Formula  Space group  Theory  Result  expt.
ordered Ba₀.₅Sr₀.₅AgZn  P-3m1, No. 164  HSE  bulk modulus K 32 GPa  -
NaAcPb₂Se₂S₂  Imm2, No. 44  mTASK  hole effective mass (harmonic mean over directions) 0.189 m₀  -
LaNbO4  I41/a  HSE  calculated band-gap energy 5.9 eV  LaNbO4 (monoclinic fergusonite, C2/c): band gap = 4.35 eV (powder, UV-vis diffuse reflectance)
ZrGeC₂  P3m1, No. 156  GGA-PBEsol  bulk modulus K 149 GPa  -